DFT results

KNiCl3 [Pm-3m], on the lattice of KHgCl3; SevenNet-l3i5 (machine-learned potential); longitudinal speed of sound in a polycrystal: 3.427 km/s; transverse speed of sound in a polycrystal: 1.802 km/s; elastic Debye temperature: 192.1 K
Hf2PdN [Cmcm]; BEEF-vdW; volume: 15.2 Å³/atom
C31H27NO [P1]; rVV10; volume: 9.1 Å³/atom; vs measured: volume = 9.54 Å³/atom (293 K, diffraction)
Rb2PdH6 [Fm-3m]; LDA+SOC; volume: 15.7 Å³/atom
SrAlGeH [P3m1], (10-10) in-plane biaxial strain of -1%; PBEsol; computed smallest direct gap: 1.302 eV
Ir7Hg [Fm-3m]; vdW-DF-cx; density of states within about 0.2 eV of the Fermi level: 1.023 states/eV per atom
C10H5Cl2NO2 [P-1], under an applied pressure of 2 GPa; LDA; computed band gap: 2.65 eV
B2Al2NP3 [P3m1]; AM05; density of states within about 0.2 eV of the Fermi level: 0.084 states/eV per atom
SbAs3Se6 [P21/m]; HSE06+D3; lattice constant a: 11.58 Å; lattice constant b: 3.787 Å; lattice constant c: 12.12 Å; density: 5.368 g/cm³; mean distance to the nearest neighbour: 2.497 Å; β of the conventional cell: 107.4 °
YCu3Al2 [Cmmm]; PET-OMat-S (machine-learned potential); bulk modulus: 99 GPa
CdSnMg2Te4 [I-4]; PET-MAD-S 1.6 (machine-learned potential) (remark: without LO-TO splitting); top optical phonon: 250 cm-1
Nb2CoIrNi8 [P-4m2], ε_[100] = -0.8%, uniaxial; PBEsol; lattice constant c: 6.566 Å; density: 10.77 g/cm³; mean distance to the nearest neighbour: 2.425 Å; shortest distance from Nb to its first shell of neighbours: 2.692 Å; longest distance from Nb to its first shell of neighbours: 2.849 Å; mean transverse strain: 0.229 %